DFT results

tungsten ditelluride (WTe2) in P6_3/mmc, temperature: 300; derived from AMSET without the carriers' screening of phonons (r2SCAN's bands fitted to HSE06's, with spin-orbit coupling), and from the phonons' Boltzmann equation (r2SCAN+rVV10); p-type zT_max at 600 K with κ_lat extrapolated from 300 K 0.31
magnesium bismuthide (Mg3Bi2) in P4_2/nmc; DFT-HSE06; computed direct band gap 0.76 eV
NaCl-type scandium monosulfide; DFT-r2SCAN; average volume per atom 18 Å³ per atom; vs observed: volume 17.23 Å³/atom (diffraction)
LaTiCrB6 in Imm2; DFT-r2SCAN; E_f -0.6 eV per atom